Simulation summary

Pt<sub>6</sub>Si<sub>5</sub> [P2<sub>1</sub>/m] was studied in r²SCAN, where its shear modulus G equals 78 GPa and its tensile modulus equals 206 GPa.
Within r2SCAN+rVV10, α-As<sub>4</sub>S<sub>4</sub> is found to have a K<sub>0</sub> of 13 GPa. In the lab, it shows a bulk modulus of 10.5 GPa (single crystal, hydrostatic single-crystal X-ray diffraction to 5.4 GPa).
Within Boltzmann equation in the hybrid HSE06, Li6CuB4O10 [P-1] is found to have a wave-like tunneling fraction of κ<sub>L</sub> at 300 K from the Boltzmann transport equation with HSE06 of 18.65 % and an avg. phonon linewidth/frequency (300 K, BTE, HSE06) of 3.97 %.
Within r2SCAN+rVV10, a (3-1-21)-oriented BPH<sub>6</sub> surface [R3] is found to have a surface energy of 0.2 J m⁻².
Within r²SCAN, a (21-30)-oriented V<sub>2</sub>Mo surface [P-3m1] is found to have an electron work function of 4.4 eV.
Within r2SCAN+rVV10, Sr<sub>4</sub>SiAs<sub>4</sub> [P-43n] is found to have a heat of formation of -1.2 eV atom⁻¹.
MgTe<sub>9</sub> [C2] was studied in HSE, where its calculated minimum direct band gap equals 1.05 eV.
Ca2BiMnSe4 [P4/mmm] was studied in r2SCAN+rVV10, where its shear modulus G equals 25 GPa and its tensile modulus equals 65 GPa.